Volume: theory against experiment

Sr5Rh14B10 (Fmmm). Calculations give 13.76 Å³/atom with r²SCAN. Experiment gives 13.74 Å³/atom (diffraction).

Ba2GdInSe5 (Cmc21). Calculations give 31.03 Å³/atom with PBE+U, 29.93 Å³/atom with r2SCAN+D3, 30.62 Å³/atom with r²SCAN, 29.03 Å³/atom with PBEsol, 30.48 Å³/atom with r2SCAN0, 30.56 Å³/atom with PBE0, 27.99 Å³/atom with LDA and 30.97 Å³/atom with PBE. Measurements give 29.57 Å³/atom (153 K, diffraction).

YbCu4Cd (F-43m). Calculations give 15.1 Å³/atom with r²SCAN. In the lab it is 15.11 Å³/atom (diffraction).

C4H10BN3 (P21/c). Calculations give 8.42 Å³/atom with r2SCAN+rVV10. Measurements give 9.30 Å³/atom (203 K, diffraction).